With HSE06 hybrid DFT, we obtain for orthorhombic BaAg<sub>3</sub>F<sub>6</sub> (Cmmm) a calculated least direct gap of 1.25 eV and a calculated band gap with spin-orbit coupling of 1.23 eV. With HSE06 hybrid DFT, we obtain for triclinic LaTa<sub>2</sub>Sb(PO<sub>4</sub>)<sub>4</sub>(SO<sub>4</sub>)<sub>2</sub> (P1) a calculated least direct gap of 4.48 eV, a calculated band gap with spin-orbit coupling of 4.37 eV, a density of 3.79 g/cm³ and an energy above competing phases of 42 meV/atom. With HSE06 hybrid DFT, we obtain for trigonal ZrTeSe (P3m1) a calculated least direct gap of 0.99 eV, a density of 5.38 g/cm³ and an energy above competing phases of 2 meV/atom. With HSE06 hybrid DFT, we obtain for Li2Ba2CeO5 (C2/m) a calculated least direct gap of 4.31 eV, a density of 5.64 g/cm³ and an energy above competing phases of 5 meV/atom. Calculations on orthorhombic GaAlS<sub>3</sub> (Pnma) with HSE06 hybrid DFT yield a calculated least direct gap of 3.83 eV, a calculated band gap with spin-orbit coupling of 3.81 eV, a density of 3.05 g/cm³ and an energy above competing phases of -16 meV/atom. With HSE06 hybrid DFT, we obtain for tetragonal Ag<sub>2</sub>ZnGeTe<sub>4</sub> (I-4) a calculated least direct gap of 0.86 eV and a calculated band gap with spin-orbit coupling of 0.64 eV. Calculations on LiTa3O8 (C2/c) with HSE06 hybrid DFT yield a calculated least direct gap of 5.11 eV, a calculated band gap with spin-orbit coupling of 4.98 eV, a density of 8.16 g/cm³ and an energy above competing phases of -5 meV/atom. Calculations on rhombohedral Sr<sub>3</sub>Sc<sub>4</sub>O<sub>9</sub> (R3) with DFT (PBEsol) yield a calculated least direct gap of 3.64 eV. Calculations on cubic NiPt(CN)<sub>6</sub> (Fm-3m) with HSE06 hybrid DFT yield a calculated least direct gap of 6.13 eV. When Na2GeSe3 (P21/c) is measured, the band gap is 2.6 eV (absorption edge in optical transmission). Calculations on monoclinic Na<sub>2</sub>GeSe<sub>3</sub> (P2<sub>1</sub>/c) with HSE06 hybrid DFT yield a calculated least direct gap of 2.65 eV and a calculated band gap with spin-orbit coupling of 2.60 eV. With HSE06 hybrid DFT, we obtain for rhombohedral HgIn<sub>4</sub>As<sub>4</sub>Se (R3m) a calculated least direct gap of 0.30 eV. Calculations on triclinic Sr<sub>4</sub>TiN<sub>4</sub> (P-1) with HSE06 hybrid DFT yield a calculated least direct gap of 2.13 eV and a calculated band gap with spin-orbit coupling of 1.94 eV. With HSE06 hybrid DFT, we obtain for tetragonal zircon BiVO<sub>4</sub> a calculated least direct gap of 3.68 eV. Calculations on K2GeAs2 (Ibam) with HSE06 hybrid DFT yield a calculated least direct gap of 1.71 eV and a calculated band gap with spin-orbit coupling of 1.58 eV. Calculations on rhombohedral Ca<sub>3</sub>Al<sub>2</sub>O<sub>6</sub> (R3c) with r2SCAN meta-GGA yield a calculated least direct gap of 4.64 eV. Calculations on trigonal HgAs<sub>2</sub>O<sub>6</sub> (P-31m) with HSE06 hybrid DFT yield a calculated least direct gap of 3.52 eV. In experiments on MgTe (F-43m), the band gap is 3.6 eV. In experiments on MgTe (wurtzite, P63mc), the density is 3.86 g/cm³ (calculated density). With HSE06 hybrid DFT, we obtain for zinc-blende MgTe a calculated least direct gap of 3.27 eV, a density of 3.73 g/cm³ and an energy above competing phases of -505 meV/atom. With HSE06 hybrid DFT, we obtain for CaGeO3 wollastonite (P-1) a calculated least direct gap of 5.51 eV and a calculated band gap with spin-orbit coupling of 5.37 eV. Calculations on rhombohedral Co<sub>10</sub>Ge<sub>3</sub>O<sub>16</sub> (R-3m) with r2SCAN+U yield a calculated least direct gap of 2.46 eV. Calculations on Ag2GaAlTe4 (I-4) with HSE06 hybrid DFT yield a calculated least direct gap of 1.64 eV and a calculated band gap with spin-orbit coupling of 1.42 eV. Calculations on orthorhombic Ra<sub>3</sub>Sb<sub>4</sub> (Fdd2) with HSE06 hybrid DFT yield a calculated least direct gap of 0.98 eV and a calculated band gap with spin-orbit coupling of 0.89 eV. Calculations on Sr2OS (P4/nmm) with HSE06 hybrid DFT yield a calculated least direct gap of 3.75 eV. With HSE06 hybrid DFT, we obtain for monoclinic MgRuO<sub>4</sub> (P2/c) a calculated least direct gap of 1.44 eV and a calculated band gap with spin-orbit coupling of 1.40 eV. In experiments on EuB2O4 (Pbcn), the density is 4.61 g/cm³. Calculations on α-EuB<sub>2</sub>O<sub>4</sub> with HSE06 hybrid DFT yield a calculated least direct gap of 2.47 eV, a density of 4.50 g/cm³ and an energy above competing phases of -8 meV/atom.